Calculated properties

r²SCAN+rVV10 gives HfGeTiO6 (space group Imm2, #44) a calculated E_g^dir of 1.141 eV.

GFN1-xTB (tight binding) predicts that ordered Zr0.25Ti0.75O2 (space group C222, #21) (+3% uniaxial strain along [001]) (remark: doubtful) has an average electron effective mass of 1.31 m₀.

HSE06@PBE gives Al2GeSiO7 (space group Cm, #8) (+0.5% biaxial strain in the (001) plane) a calculated VBM–CBM gap of 5.3 eV.

GGA-PBEsol gives Cr2BiAuO6 (space group Pmm2, #25) a density ρ of 8.334 g/cm^3, an average nearest-neighbor distance of 1.924 Å, a unit-cell edge length a of 3.396 Å, a unit-cell edge length b of 7.405 Å, a cell parameter along the c axis of 4.800 Å and a mean Cr-site bond distance (CN = 5) of 1.869 Å.

GFN1-xTB (tight binding) predicts that ordered Ge0.125Si0.875 (space group Amm2, #38) (remark: doubtful: the gap is so narrow that the bands may be inverted) has a harmonic average of the effective mass of holes over crystal directions of 0.286 m₀.

r²SCAN gives ordered Ge0.5Si1.5C3 (space group Cm, #8) (+2.4% biaxial strain in the (010) plane) an electronic density of states near the Fermi level (within about 0.2 eV) of 0.143 states/eV per atom and an average in-plane stress (σ_xx + σ_yy)/2 (tensile > 0) of 6.840 GPa.

PBE+D4 gives Au7LiO4 (space group C2/m, #12) an average electron effective mass of 1.81 m₀.

GGA-PBE predicts that Ga7AsSb6 (space group R3m, #160) has a calculated VBM–CBM gap of 0.0 eV.

Experiment gives CaF2 (Fm-3m) a volume of 13.59 Å³/atom (298 K, diffraction). GGA-PBEsol gives CaF2 (space group Fm-3m) a cell volume per atom of 13 Å³ per atom.

MACE-MPA-0 (machine-learned potential) predicts that Ru2Ba3O7 (space group I4/mmm, #139) has a heat of formation of -2.0 eV per atom.

SevenNet-l3i5 (machine-learned potential) gives In3Mg (space group I4/mmm, #139) a heat of formation of 0.0 eV per atom.

MACE-MPA-0 (machine-learned potential) gives MoZr2HfC2N2 (space group Cm, #8) (+0.75% biaxial strain in the (001) plane) a cell volume per atom of 12 Å³ per atom.

PBE+U gives Rb2Fe2O3 (space group Pnma) a unit-cell edge length a of 12.05 Å, a unit-cell edge length b of 6.279 Å and a cell parameter along the c axis of 8.183 Å.

rSCAN gives ordered PtSSe0.25Te0.75 (space group R3m, #160) an average electron effective mass of 0.37 m₀.

LDA gives tetragonal perovskite TiPbO3 a calculated E_g^dir of 1.889 eV.

PBE0 gives BeCdSSe (space group P3m1, #156) a calculated E_g^dir of 2.760 eV.